* Sr4OSe3 (R-3m): r2SCAN calculated energy band gap 2.55 eV
* wurtzite ZnTe (P63mc), -1.2% biaxial strain in the (10-10) plane: PBEsol (remark: without LO-TO splitting) top zone-centre optical mode 187 cm⁻¹; vs lab value: unstrained ZnTe (zinc blende, F-43m): highest zone-centre phonon 177 cm⁻¹ (single crystal, 300 K, off-resonance Raman)
* PbGe₅ (Imm2): PBEsol N(E) within ~0.2 eV of EF 0.093 states/eV per atom, Hill-averaged shear modulus GH 33.40 GPa, polycrystalline Young's modulus (Hill) 83.59 GPa, polycrystalline Poisson's ratio ν (Hill average) 0.252, isotropic aggregate VP 4.030 km s⁻¹, aggregate shear-wave velocity VS 2.322 km s⁻¹
* InB2P2Sb (P3m1): BEEF-vdW incompressibility 83 GPa